crystal & symmetry & case & experiment & functional & remark & result \\
\hline
tetragonal PdO2 & I41/amd & -1% [001] uniaxial strain & unstrained PdO2 (rutile, P42/mnm): density = 7.44 g/cm³ (powder, pycnometric) & DFT-PBE & - & unit-cell parameter a 3.986 Å; lattice constant c 9.672 Å; density 5.983 g/cm^3; mean NN distance 1.980 Å; shortest O–X distance (X in the first shell) 1.980 Å; longest O bond length in the first coordination shell 2.040 Å \\
TiRh & P4/mmm & -1% biaxial strain in the (110) plane & unstrained TiRh (P4/mmm): a = 2.951, c = 3.354 Å (diffraction); unstrained TiRh (phase not stated): density = 8.31 g/cm³ & DFT-PBE & - & unit-cell parameter a 2.964 Å; lattice constant c 3.381 Å; density 8.431 g/cm^3; mean NN distance 2.674 Å; shortest Ti–X distance (X in the first shell) 2.674 Å; longest Ti bond length in the first coordination shell 2.964 Å \\
trigonal Zr3Mo4CrN8 & P3m1 & - & - & DFT-PBEsol & doubtful & unit-cell parameter a 2.910 Å; lattice constant c 22.65 Å; density 8.214 g/cm^3; mean NN distance 2.169 Å; shortest Mo–X distance (X in the first shell) 2.156 Å; longest Mo bond length in the first coordination shell 2.195 Å \\
tetragonal Y2Hf2O5Se2 & I4/mmm & P = 4 GPa & - & DFT-PBEsol & - & unit-cell parameter a 3.883 Å; density 7.144 g/cm^3; mean NN distance 2.235 Å; mean bond length between the Hf site and its 5 nearest neighbours 2.004 Å \\
hexagonal InVP2Br2 & P-6m2 & ε_biax = -1% in the (0001) plane & - & PBE+D3(BJ) & - & unit-cell parameter a 3.630 Å; lattice constant c 11.78 Å; density 4.787 g/cm^3; mean NN distance 2.599 Å; shortest In–X distance (X in the first shell) 2.908 Å; longest In bond length in the first coordination shell 2.908 Å \\
Mn3GaN & Pm-3m & no spin & Mn3GaN (cubic, Pm-3m): a = 3.885 Å (298 K) & DFT-PBEsol & - & unit-cell parameter a 3.710 Å; density 8.082 g/cm^3; mean NN distance 2.009 Å \\
Cs2SnPbCl6 & P4/mmm & +1% biaxial strain in the (001) plane & - & DFT-PBEsol & - & unit-cell parameter a 5.624 Å; lattice constant c 11.09 Å; density 3.807 g/cm^3; mean NN distance 3.010 Å; shortest Cs–X distance (X in the first shell) 3.917 Å; longest Cs bond length in the first coordination shell 3.982 Å \\
SnGeO4 & Cmmm & -0.8% uniaxial strain along [100] & - & DFT-PBE & - & unit-cell parameter a 6.475 Å; cell length b 6.638 Å; lattice constant c 3.098 Å; density 6.368 g/cm^3; mean NN distance 1.945 Å; shortest Sn–X distance (X in the first shell) 2.051 Å \\
ScFe4Si2 & P42/mnm & - & a = 6.947, c = 3.796 Å (ZrFe4Si2 type, X-ray diffraction) & DFT-PBE & - & unit-cell parameter a 6.868 Å; lattice constant c 3.761 Å \\
Ga6PAs5 & Cm & -0.75% biaxial strain in the (001) plane & - & DFT-PBE & - & unit-cell parameter a 6.934 Å; cell length b 12.01 Å; lattice constant c 7.001 Å; density 4.970 g/cm^3; mean NN distance 2.436 Å; shortest Ga–X distance (X in the first shell) 2.392 Å \\
MgAl2CGe & P3m1 & -1.2% uniaxial strain along [0001] & - & DFT (r2SCAN) & - & unit-cell parameter a 3.756 Å; lattice constant c 6.220 Å; density 3.559 g/cm^3; mean NN distance 2.271 Å; shortest Mg–X distance (X in the first shell) 2.677 Å; longest Mg bond length in the first coordination shell 2.920 Å \\
tetragonal V4Zn5 & I4/mmm & ε_biax = -0.8% in the (001) plane & unstrained V4Zn5 (I4/mmm): a = 8.91, c = 3.22 Å & DFT-PBEsol & - & unit-cell parameter a 8.662 Å; lattice constant c 3.198 Å; density 7.346 g/cm^3; mean NN distance 2.538 Å; shortest V–X distance (X in the first shell) 2.514 Å; longest V bond length in the first coordination shell 3.198 Å \\
YAlO3 & R-3c & +0.75% biaxial strain in the (0001) plane & YAlO3 (orthorhombic, Pnma): density = 5.35 g/cm³ (single crystal, undoped) & DFT-PBEsol & - & unit-cell parameter a 5.296 Å; lattice constant c 12.55 Å; density 5.357 g/cm^3; mean NN distance 1.965 Å; shortest Al–X distance (X in the first shell) 1.897 Å; longest Al bond length in the first coordination shell 1.897 Å \\
tetragonal Sr2Zr2O5Te & I422 & P = 2 GPa & - & DFT-PBEsol & doubtful & unit-cell parameter a 5.804 Å; lattice constant c 9.722 Å; mean NN distance 2.332 Å; mean bond length between the Zr site and its 5 nearest neighbours 2.113 Å \\
hcp Cu & - & ε_biax = +1% in the (0001) plane & unstrained Cu (fc cubic, Fm-3m): density = 8.96 g/cm³ (293 K) & DFT-PBEsol & - & unit-cell parameter a 2.539 Å; lattice constant c 4.121 Å; density 9.173 g/cm^3; mean NN distance 2.529 Å; shortest Cu–X distance (X in the first shell) 2.529 Å; longest Cu bond length in the first coordination shell 2.539 Å \\
rhombohedral La2FeAlO6 & R-3 & ε_biax = -1% in the (0001) plane & - & DFT-PBEsol & - & unit-cell parameter a 5.310 Å; lattice constant c 13.09 Å; density 7.116 g/cm^3; mean NN distance 1.999 Å; shortest La–X distance (X in the first shell) 2.470 Å; longest La bond length in the first coordination shell 2.470 Å \\
hexagonal Ti9Nb & P-6m2 & +1.5% [0001] uniaxial strain & - & DFT (r2SCAN) & - & unit-cell parameter a 2.916 Å; lattice constant c 23.80 Å; density 4.961 g/cm^3; mean NN distance 2.883 Å; shortest Nb–X distance (X in the first shell) 2.916 Å; longest Nb bond length in the first coordination shell 3.001 Å \\
tetragonal RuPdZnPb & P4mm & - & - & DFT-PBEsol & - & unit-cell parameter a 3.226 Å; lattice constant c 6.168 Å; density 12.42 g/cm^3; mean NN distance 2.703 Å; shortest Pd–X distance (X in the first shell) 2.685 Å; longest Pd bond length in the first coordination shell 3.350 Å \\
ilmenite-type MnNiO3 & R-3 & ε_biax = +0.8% in the (0001) plane & unstrained MnNiO3 (ilmenite, R-3): a = 4.905 Å (298 K) & DFT-PBEsol & - & unit-cell parameter a 4.890 Å; lattice constant c 13.28 Å; density 5.856 g/cm^3; mean NN distance 1.889 Å; shortest Mn–X distance (X in the first shell) 1.873 Å; longest Mn bond length in the first coordination shell 1.946 Å \\
trigonal ordered Mg0.25Zn0.75S & P3m1 & ε_biax = -0.75% in the (0001) plane & - & DFT-PBEsol & - & unit-cell parameter a 3.803 Å; lattice constant c 12.65 Å; density 3.654 g/cm^3; mean NN distance 2.327 Å; shortest Mg–X distance (X in the first shell) 2.385 Å; longest Mg bond length in the first coordination shell 2.452 Å \\
W2S3Se & - & sheet, +0.5% uniaxial strain in its plane, at right angles to a shortest lattice vector & - & DFT-PBEsol & - & unit-cell parameter a 3.173 Å; cell length b 5.523 Å; mean NN distance 2.419 Å; thickness t measured between outermost atomic centres 3.285 Å; shortest S–X distance (X in the first shell) 2.396 Å; longest S bond length in the first coordination shell 2.406 Å \\
SnGeRhVTe6 & - & atomically thin sheet & - & DFT-PBE & - & unit-cell parameter a 6.959 Å; mean NN distance 2.670 Å; thickness t measured between outermost atomic centres 3.403 Å \\
AgCuSn & I4/mmm & +1.2% uniaxial strain along [110] & - & DFT-PBE & - & unit-cell parameter a 4.244 Å; lattice constant c 12.74 Å; density 8.398 g/cm^3; mean NN distance 2.743 Å; shortest Sn–X distance (X in the first shell) 2.803 Å; longest Sn bond length in the first coordination shell 3.028 Å \\
Fe4Co3Ni & I4/mmm & - & - & DFT-PBE & - & unit-cell parameter a 4.035 Å; lattice constant c 11.33 Å; density 8.257 g/cm^3; mean NN distance 2.459 Å; shortest Co–X distance (X in the first shell) 2.455 Å; longest Co bond length in the first coordination shell 2.471 Å \\